| crystal | symmetry | system | theory | remark | computed band gap [eV] | experimental value |
|---|---|---|---|---|---|---|
| Cs2LaScCd2S6 | C2/m | 1 + 1 superlattice | HSE06 hybrid DFT | - | 3.35 | - |
| PdNb5 | P4/mmm | - | r2SCAN meta-GGA | - | 0.00 | - |
| Au2Cr3V3 | R32 | 1 + 1 superlattice | OFR2 | doubtful | 0.00 | - |
| ordered Zn0.5Cd0.5Se | R3m | 2 + 2 superlattice | HSE06 hybrid DFT | - | 1.67 | Zn0.5Cd0.5Se (alloy, F-43m): band gap 2.1 eV (experimental value quoted from Adachi's 2009 compilation) |
| Pt3Fe3NbTi | Pmmm | 2 + 2 superlattice | v2-sregTM | doubtful | 0.00 | - |
| Pd2Zr2Hf2AgMg | P4mm | 2 + 2 superlattice | MS-PBEl | - | 0.00 | - |
| Al3OsHf2 | P63/mmc | - | r2SCAN meta-GGA | - | 0.00 | - |
| tetragonal IrTi | - | - | HSE06 hybrid DFT | - | 0.00 | IrTi (phase not stated): band gap 0 eV (a metal, no gap) |
| Hg2CuBSe2S2 | P-4 | 2 + 2 superlattice | DFT (PBEsol) | doubtful: the gap is so narrow that the bands may be crossed or inverted | 0.03 | - |
| Au3Rb2CsAs2 | R-3m | - | HSE06 hybrid DFT | - | 1.83 | - |
| zinc-blende ZnSe | F-43m | - | DD-r2SCANH | - | 2.77 | band gap 2.8 eV (bulk) |
| SrLaCuSTe2 | Cmcm | - | HSE06 hybrid DFT | - | 1.36 | - |
| Ca4Zn2Al | R-3m | - | HSE06 hybrid DFT | - | 0.00 | - |
| CdSrSb2 | P4/nmm | - | SG4 | - | 0.00 | - |
| Fe2CoPt2Ni | P4mm | - | HSE06 hybrid DFT | - | 0.00 | - |
| RhV2 | C2/m | - | HSE06 hybrid DFT | - | 0.00 | - |